Computed values

Calculations on Co₇Ge₂Si₂ (P3m1) (under biaxial strain of +2% in the (10-10) plane) with optB88-vdW yield a magnetic moment of 0.12 Bohr magnetons per atom. Calculations on VNO₅ (P4/n) with PBE+U yield a magnetic moment of 0.00 Bohr magnetons per atom. Calculations on Sr2Mn2ZnPb3 (I4mm) with DFT-r2SCAN yield a magnetic moment of 0.86 Bohr magnetons per atom. With DFT-PBEsol, we obtain for HfVO₄ (I-4m2) a magnetic moment of 0.17 Bohr magnetons per atom. With DFT (LDA), we obtain for a free-standing 2D crystal of FeBr₂ (both in-plane lattice constants changed by +3%) a magnetic moment of 1.33 Bohr magnetons per atom. Calculations on Rb2NiO2 (I4/mmm) with WC yield a magnetic moment of 0.40 Bohr magnetons per atom. Calculations on FePtGe₂ (P2₁) with HSE03 yield a magnetic moment of 0.00 Bohr magnetons per atom. With DFT-PBEsol, we obtain for Nb₂VN₃ (Immm) (at p = 3 GPa) a magnetic moment of 0.14 Bohr magnetons per atom. With RPBE, we obtain for FeCoPtNi (Pmmm) (+1.5% uniaxial strain along [010], other dimensions held) a magnetic moment of 1.41 Bohr magnetons per atom. Measurements on unstrained Fe0.25Co0.25Ni0.25Pt0.25 (alloy, Fm-3m) find a saturation moment per atom of 1.456 μB (50 K, isothermal magnetization curve). Calculations on CoNi3 (I4/mmm) (+2% uniaxial strain along [001]) with DFT-PBEsol yield a magnetic moment of 0.89 Bohr magnetons per atom. Experimentally, unstrained Co0.25Ni0.75 (alloy, Fm-3m) has a saturation moment per atom of 0.89 μB. With DFT-r2SCAN, we obtain for Mg₂Co₃Fe₃C₂ (P-4m2) a magnetic moment of 1.04 Bohr magnetons per atom. Calculations on MgCr₂O₄ (Fd-3m) (at p = 5 GPa) with DFT-HSE06 yield a magnetic moment of 0.86 Bohr magnetons per atom. Calculations on Cs₂Fe₂As₂O₉ (P-1) with PBE+U yield a magnetic moment of 0.00 Bohr magnetons per atom. Calculations on ScNi₂VO₆ (P2₁/m) with PBE+U yield a magnetic moment of 0.40 Bohr magnetons per atom. With WC+U, we obtain for cubic Sr₂NiWO₆ a magnetic moment of 0.20 Bohr magnetons per atom. Calculations on Sr₂TiRuO₆ (P4/mmm) (under biaxial strain of +2.4% in the (100) plane) with DFT-r2SCAN yield a magnetic moment of 0.20 Bohr magnetons per atom.